{"formula": "LiBaPO4", "sg": "P31c", "xc": "HSE", "theoretical min. direct gap [eV]": 6.37}
{"formula": "CsCu4P2", "sg": "Cmmm", "xc": "r²SCAN", "cell volume per atom [Å³/atom]": 19.3}
{"formula": "ClNa₃O", "sg": "Pm-3m, no. 221", "observed": "volume = 18.18 Å³/atom (diffraction)", "xc": "r2SCAN+rVV10", "cell volume per atom [Å³/atom]": 17.6}
{"formula": "AlB2-type titanium diboride", "sg": "P6/mmm, no. 191", "observed": "bulk modulus = 246 GPa (ceramic, average over several tests, plate impact tests)", "xc": "PBEsol, Reuss's bound at 300 K", "Reuss-averaged bulk modulus at 300 K (PBEsol) [GPa]": 254}
{"formula": "Rb₂Te₂", "sg": "P-62m, no. 189", "case": "gap: HSE06, wavelength: 500, thickness: 500", "xc": "r2SCAN+rVV10 with independent particles and HSE06's gap, where absorption reaches 1 per μm", "remark": "by direct transitions alone, 1.95 eV above the indirect gap", "threshold energy hν for an absorption coefficient of 1 per micron [eV]": 3.13}
{"formula": "AuSnTi", "sg": "F-43m, no. 216", "xc": "a learned potential, on a structure that the potential relaxed and DFT didn't", "mean atomic volume of the structure optimised with a machine-learned potential and not with DFT [Å³/atom]": 20.70, "E_f (MLIP energy and geometry, not DFT-relaxed) [eV per atom]": -0.279, "MLIP energy above competing phases (MLIP-relaxed structure, no DFT relaxation) [meV atom⁻¹]": 104}
{"formula": "Li₂NaP₂", "sg": "I4/mmm, no. 139", "xc": "linear response in PBEsol", "electron-phonon mass enhancement parameter λ": 0.28}
{"formula": "CsO₅SeV", "sg": "P2₁, no. 4", "xc": "r²SCAN", "ε_inf": 3.11, "wavenumber of the softest optical phonon [cm⁻¹]": 38, "wavenumber of the highest vibrational mode at the Brillouin zone center with TO–LO splitting [cm⁻¹]": 995, "highest principal index of refraction": 1.80, "largest principal Born effective charge of V [e]": 4.92}
{"formula": "Ca₂Pd", "sg": "Fm-3m, no. 225", "xc": "PBEsol with the coupling to phonons", "Sommerfeld coefficient [mJ/(mol K²)]": 2.67}
{"formula": "Be₂C₇Mo₆", "sg": "R-3m, no. 166", "xc": "r2SCAN, Reuss's bound at 300 K", "r2SCAN Reuss-averaged bulk modulus at 300 K [GPa]": 323.3}
{"formula": "Al₂Cu₂P₇Si₃", "sg": "P1, no. 1", "xc": "r²SCAN", "mass density [g/cm³]": 3.09, "energy relative to competing phases [meV atom⁻¹]": 31, "E_coh per atom [eV per atom]": 4.14, "density of states at the Fermi energy [per eV per atom]": 0.38}
{"formula": "CsLuS₂", "sg": "P6₃/mmc, no. 194", "xc": "r²SCAN", "ε_inf": 4.71, "wavenumber of the softest optical phonon [cm⁻¹]": 35, "highest phonon frequency [cm⁻¹]": 291}
{"formula": "K₄Te₃", "sg": "R-3m, no. 166", "xc": "a learned potential, harmonic, on a structure that the potential relaxed and DFT didn't", "frequency of the softest zone-centre optic mode with a machine-learning interatomic potential (negative when imaginary) [cm⁻¹]": 34, "highest Γ-point phonon frequency without LO-TO splitting (machine-learning potential) [cm⁻¹]": 132, "lowest vibrational wavenumber among modes that double the unit cell (machine-learned force field, negative when imaginary) [cm⁻¹]": 21, "most negative phonon frequency (MLIP, 0 if no imaginary modes) [cm⁻¹]": 0, "maximum phonon frequency (machine-learning potential) [cm⁻¹]": 156, "average vibrational frequency calculated with a machine-learned force field [cm⁻¹]": 93}
{"formula": "copper(II) telluride", "sg": "F-43m, no. 216", "xc": "r2SCAN+rVV10, from the optical spectrum", "free-carrier plasma energy [eV]": 6.00}
{"formula": "Li5CuAs2", "sg": "P-6m2", "xc": "r2SCAN+rVV10", "cell volume per atom [Å³/atom]": 15.1}
{"formula": "Ba4Hf3PoO12", "sg": "P4/mbm", "xc": "HSE", "ΔEf [eV per atom]": -3.02}